Computed values

BN (P-6m2), sheet, 3 layers by HSE06@PBE -> valence band maximum below the vacuum level 6.59 eV
α-cristobalite germanium oxide(001) slab (P4_12_12, No. 92), 9.1 Å slab by LAK -> valence band maximum below the vacuum level 8.50 eV
Bi2InSbTe6 (Pm), sheet, 1 layer by PBE+D3 (remark: doubtful) -> valence band maximum below the vacuum level 5.20 eV
InGa2AsSb2(11-20) slab (P3m1, No. 156), 8.8 Å slab by GGA-PBE -> valence band maximum below the vacuum level 4.69 eV
β-GaS (P63/mmc), sheet, 4 layers by LDA -> valence band maximum below the vacuum level 5.68 eV; vs observed: GaS (P63/mmc): ionisation energy = 6.5 eV
InSbTe3 (R3m, No. 160), isolated sheet, layer count 1 by PBEsol+D3(BJ) (remark: doubtful) -> valence band maximum below the vacuum level 4.86 eV
Al2AsSb(11-20) slab (R3m, No. 160), 6.3 Å slab by PBEsol+D3(BJ) -> valence band maximum below the vacuum level 5.11 eV
strontianite (SrCO3) (Pnma), (001) surface, 12.7 Å film by HSE -> valence band maximum below the vacuum level 5.78 eV
diarsenic trisulfide (P-1, No. 2), isolated sheet, layer count 2 by r²SCAN -> valence band maximum below the vacuum level 5.77 eV
SnGe3Se4 (P2_1/m, No. 11), isolated sheet, layer count 2 by r2SCAN+rVV10 -> valence band maximum below the vacuum level 4.83 eV
titania(001) slab (Pnma, No. 62), 9.1 Å slab by GGA-PBE -> valence band maximum below the vacuum level 6.58 eV; vs observed: TiO2 (P42/mnm): ionisation energy = 7.36 eV (single crystal, (001) face, photoelectron spectroscopy)
vacancy-ordered double perovskite potassium bromoplatinate(111) slab, 6.1 Å slab by PW91 -> valence band maximum below the vacuum level 6.38 eV
hexagonal La2O3 (P-3m1), (0001) surface, 18.5 Å film by PBE+D3(BJ) -> valence band maximum below the vacuum level 5.54 eV
Zn3SSe2 (Cmc21), (100) surface, 17.6 Å film by revPBE -> valence band maximum below the vacuum level 5.71 eV
PbBr2 (P-3m1), sheet, 2 layers by GGA-PBE -> valence band maximum below the vacuum level 6.89 eV
CdHgSTe(11-20) slab (P3m1, No. 156), 8.7 Å slab by GGA-PBEsol -> valence band maximum below the vacuum level 5.48 eV
rock-salt lead(II) selenide(110) slab, 17.4 Å slab by HSE06@PBE -> valence band maximum below the vacuum level 4.76 eV
LiI (Fm-3m), (110) surface, 10.5 Å film by LAK -> valence band maximum below the vacuum level 5.95 eV; vs observed: LiI (Fm-3m): ionisation energy = 7.3 eV (photoemission threshold)
1T-hafnium disulphide, isolated sheet, layer count 1 by r²SCAN -> valence band maximum below the vacuum level 6.67 eV
Si2GeSn(11-20) slab (P3m1, No. 156), 8.2 Å thick hydrogen-passivated film by r²SCAN -> valence band maximum below the vacuum level 4.87 eV
thallium gallium selenide(100) slab (I4/mcm, No. 140), 11.7 Å slab by r²SCAN -> valence band maximum below the vacuum level 5.72 eV
La4N2Se3 (Pnnm), (100) surface, 14.4 Å film by HSEsol -> valence band maximum below the vacuum level 3.63 eV
CaCdAsBr (P-6m2), (11-20) surface, 9.6 Å film by GGA-PBEsol -> valence band maximum below the vacuum level 4.54 eV
In3GaTe2Se2(100) slab (C2, No. 5), 12.2 Å slab by LDA (remark: doubtful: the cells may differ in a second way, such as a distortion that only some of them made, so their differences needn't come from the stated change) -> valence band maximum below the vacuum level 5.10 eV
MgCdS2(11-20) slab (P3m1, No. 156), 8.2 Å slab by r²SCAN -> valence band maximum below the vacuum level 6.60 eV
WMoS4 (Pm, No. 6), isolated sheet, layer count 1 by LDA -> valence band maximum below the vacuum level 6.05 eV
Sc2S2Se (I-4m2), (100) surface, 7.5 Å film by r2SCAN+D3(BJ) -> valence band maximum below the vacuum level 5.85 eV
InSb3Se3TeS2, isolated sheet by PBE+D3 (remark: doubtful) -> valence band maximum below the vacuum level 5.31 eV
hafnium titanate(100) slab (I-4m2, No. 119), 5.8 Å slab by HSE03 -> valence band maximum below the vacuum level 7.51 eV
In3AsSb2 (Imm2), (010) surface, 13.5 Å film by GGA-PBEsol -> valence band maximum below the vacuum level 4.60 eV
CuPt-ordered InGaSb2(11-20) slab, 11.4 Å slab by LDA -> valence band maximum below the vacuum level 4.61 eV
tin(II) selenide, isolated sheet by GGA-PBEsol -> valence band maximum below the vacuum level 4.19 eV